Y2PbTe4(001) surface (space group C2/m), 6.8-Å-thick slab by BEEF-vdW (remark: doubtful: it includes the strain energy of another functional's geometry) => surface energy per unit area 0.57 J/m2
LuIrSn(10-10) surface (space group P-62m), 19.3-Å-thick slab by r2SCAN => average nearest-neighbor distance ⟨d_NN⟩ 2.775 angstrom, height difference between the highest and lowest nuclei in the film 17.74 angstrom, shortest interatomic distance d_min 2.677 angstrom
Sb2SeS2, freestanding sheet by HSE06@PBE => electron affinity (EA) 4.05 eV
ordered Hf0.25Zr0.75N (space group P-6m2), neutral N-site vacancy (next to 6 Zr), vs. pure elements, 32 atoms/cell by PBEsol => defect formation energy 3.65 eV
SrRh2As2 (space group P21/c) by r2SCAN => shortest interatomic distance d_min 2.389 angstrom
MnAuZn2 (space group I-4m2) by PET-OMat-S (machine-learned potential) => C44 51.54 GPa, ν_VRH 0.371, longitudinal acoustic velocity (polycrystalline average) 3.705 km s⁻¹, transverse elastic wave velocity in the polycrystal 1.679 km s⁻¹, Debye temperature from elastic constants 227.2 K
PdGeS2Se (space group C2/m), P-on-S substitution (2-fold site), site fraction 1/12 by LDA => total magnetization of the cell 0.999 μ_B, maximum atom-resolved spin moment 0.284 μ_B
Nb3WMo2 (space group Cm) by HSE06 (remark: doubtful: it includes the strain energy of another functional's geometry) => E_f -0.11 eV/atom
Sr3AlO (space group Pm-3m), neutral Sr vacancy, 40-atom cell by optB88-vdW => D(E) averaged from about 0.4 eV below to about 0.4 eV above E_F 0.725 states/eV per atom
Ni4Al (space group C2/m), Pb-on-Al substitution, site fraction 1/6 by HSE06 => substitution energy E_sub 2.31 eV
AgCuNiSn(10-10) surface (space group R-3m), 3.8-Å-thick slab by PET-OMat-S (machine-learned potential) => surface energy per unit area 1.00 J/m2
VPt9Pd2 (space group P4/mmm), Fe-on-vanadium substitution, site fraction 1/4 by r2SCAN (remark: doubtful) => D(E) averaged from about 0.4 eV below to about 0.4 eV above E_F 1.218 states/eV per atom, spin polarisation in the vicinity of the Fermi level 1.19 %, total magnetization of the cell 6.781 μ_B, maximum atom-resolved spin moment 3.584 μ_B
Hf2Ni9Sn (space group P4/mmm) by PBEsol => lattice parameter a 3.681 angstrom, lattice constant c 11.01 angstrom
Ra2ZnBi2 (space group C2/c), neutral Bi-site vacancy, vs. pure elements, 30 atoms/cell by PBEsol => defect formation energy 2.28 eV
Hf2InC MAX phase (space group P63/mmc), Ta substituting for Hf, 6.25% Ta by LDA => D(E) averaged from about 0.4 eV below to about 0.4 eV above E_F 0.277 states/eV per atom
CsCdBrCl2 (space group P4/mmm) by PET-OMAD-S (machine-learned potential) => cell volume per atom 29.8 Å3/atom
Ti4TaRu (space group C2/m) by TM (remark: doubtful: it includes the strain energy of another functional's geometry) => E_f -0.23 eV/atom
AlB2-type CrB2 (space group P6/mmm) by PBEsol => D(E) averaged from about 0.4 eV below to about 0.4 eV above E_F 0.747 states/eV per atom, spin polarisation in the vicinity of the Fermi level 44.30 %, maximum atom-resolved spin moment 0.630 μ_B; vs expt.: ordered moment 0.5 μB (hexagonal C32 (AlB2-type), single crystal, for Cr, neutron scattering)
perovskite yttrium orthochromite(001) surface, 7.8-Å-thick slab by r2SCAN (remark: not the ground state) => surface energy per unit area 1.80 J/m2
V2AgO6(100) surface (space group P-1), 10.4-Å-thick slab by PBEsol => average nearest-neighbor distance ⟨d_NN⟩ 1.736 angstrom, height difference between the highest and lowest nuclei in the film 8.963 angstrom, shortest interatomic distance d_min 1.656 angstrom
Ga7N3As4 (space group R3), P-on-N substitution, site fraction 1/6 by PBEsol => substitution energy E_sub -0.22 eV
TiGa(001) surface (space group I41/amd), 14.4-Å-thick slab by LDA (remark: doubtful: it includes the strain energy of another functional's geometry) => surface energy per unit area 1.59 J/m2
RbScHgBr6(11-20) surface (space group P312), 3.5-Å-thick slab by HSE06 => average nearest-neighbor distance ⟨d_NN⟩ 2.604 angstrom, height difference between the highest and lowest nuclei in the film 3.584 angstrom, shortest interatomic distance d_min 2.455 angstrom
BaMg8Al4 (space group I4/mmm), neutral Al antisite on the Mg site (10-fold site), calculated in a cell of 52 atoms by r2SCAN => mean outward displacement of first-shell atoms from the defect site -0.045 angstrom, maximum displacement of a host atom from its unrelaxed position 0.061 angstrom